v2-sregTM run on MnRhCoGe (space group F-43m), -1% uniaxial strain along [111] finished: total magnetic moment per atom = 1.25 μB/atom; vs measured: MnRhCoGe (LiMgPdSn-type (Y-type) cubic Heusler, F-43m): saturation moment per atom 1.225 μB (5 K, vibrating sample magnetometry up to 50 kOe)
r²SCAN run on Ag2 Ca1 Si2 (space group No. 139), +2.4% (100) biaxial strain, out-of-plane dimension fixed finished: N(E) within ~0.2 eV of EF = 0.284 states/eV per atom, total energy per atom referenced to zero strain = 13.47 meV atom⁻¹, average in-plane stress (tensile positive) = 4.397 GPa
GGA-PBEsol run on Ag1 Sn4 (space group No. 68) finished: calculated bandgap = 0.00 eV
r²SCAN run on Co2 Si2 Zr1 (space group No. 139), -1.5% (100) biaxial strain finished: calculated bandgap = 0.00 eV
PET-OMat-S (machine-learned potential) run on AuIn2SnBi (space group P3m1), -1.5% biaxial strain in the (0001) plane finished: volume per atom = 28.1 Å³/atom
SevenNet-l3i5 (machine-learned potential) run on Be2CuScTe4 (space group I-42m), on the lattice of Be2CuGaTe4 finished: bulk modulus B0 = 58 GPa
BLYP run on Ca1 N1 O2 Ta1 (space group No. 74) finished: calculated lowest direct band-gap energy E_dir = 0.541 eV; vs measured: Ca1 N1 O2 Ta1 (Pnma): optical gap 2.48 eV (powder, 298 K, approximate absorption onset, UV-Vis reflectance)
HSE12s run on Li1 Mg2 Ni1 (space group No. 225) finished: N(E) within ~0.2 eV of EF = 0.384 states/eV per atom, average Fermi velocity = 8.547 10⁵ m/s, polycrystalline shear modulus in the Voigt-Reuss-Hill approximation = 28.22 GPa, modulus of elasticity (Hill average) = 72.15 GPa, single-crystal elastic constant C11 = 79.60 GPa, single-crystal elastic constant C12 = 41.67 GPa
r²SCAN run on Ta2B (space group I4/mcm), -1.5% uniaxial strain along [100] finished: N(E) within ~0.2 eV of EF = 0.434 states/eV per atom, total energy per atom referenced to zero strain = 4.582 meV atom⁻¹, uniaxial tensile stress (negative in compression) = -7.350 GPa
MS-PBEl run on HfPdNiAl (space group F-43m) finished: enthalpy of formation = -0.75 eV per atom
r²SCAN run on AlB2-type tantalum diboride (space group No. 191) finished: frequency of the lowest Γ-point optical mode (negative values denote imaginary frequencies) = 405.5 1/cm
r²SCAN+SOC run on CaLaIrZn (space group Amm2), -1.5% uniaxial strain along [001] finished: N(E) within ~0.2 eV of EF = 0.625 states/eV per atom, average Fermi velocity = 3.611 10⁵ m/s
GGA-PBEsol run on Co2 Fe3 Mn3 Ni2 (space group No. 99), -2.25% (001) biaxial strain (remark: doubtful) finished: out-of-plane strain ε⊥ for the (001) orientation = 2.067 %
HSE run on FeCo3Pt (space group P21/m), at 12 GPa (remark: doubtful) finished: electron spin polarization in an energy window around EF = -34.61 %
r²SCAN run on Au3 Pd1 Sn6 (space group No. 156) finished: volume per atom = 23.7 Å³/atom
GW (G₀W₀@HSE06) run on I1 Li6 O5 P1 (space group No. 216), +3% (001) biaxial strain finished: calculated lowest direct band-gap energy E_dir = 8.086 eV
GGA-PBEsol run on Al2 Bi1 Ir1 O8 (space group No. 65) (remark: doubtful) finished: volume per atom = 10.6 Å³/atom
vdW-DF2 run on In3Ga3PAs5 (space group R3), -0.5% uniaxial strain along [0001] finished: total energy per atom referenced to zero strain = 0.223 meV atom⁻¹, uniaxial tensile stress (negative in compression) = -0.459 GPa
r²SCAN run on B2 RhIn, -1.5% (001) biaxial strain finished: volume per atom = 16.6 Å³/atom; vs measured: unstrained RhIn (Pm-3m): volume 16.32 Å³/atom (diffraction)
PET-OMat-S (machine-learned potential) run on AgIn3As2Te2 (space group P-4m2), +0.75% shear strain between [001] and [100] finished: total energy per atom referenced to zero strain = 0.136 meV atom⁻¹, shear stress σs = 0.181 GPa
PET-OMat-S (machine-learned potential) run on Nb2 Si3 Zr2 (space group No. 12) finished: frequency of the lowest Γ-point optical mode (negative values denote imaginary frequencies) = 128.9 1/cm
rMS-RPBEl run on Cu1 Nd1 Sn3 (space group No. 107) (remark: not the ground state; doubtful) finished: N(E) within ~0.2 eV of EF = 1.359 states/eV per atom, electron spin polarization in an energy window around EF = 76.43 %
HSE run on Ag2PdO2 (space group Immm), +2% biaxial strain in the (010) plane, other dimensions held finished: calculated bandgap = 1.08 eV
HSE run on titanium(IV) sulfide (space group No. 166) finished: calculated bandgap = 0.65 eV; vs measured: TiS2 (C6 (CdI2 type), P-3m1): optical gap 0.7 eV (298 K, near-stoichiometric, slightly Ti-rich)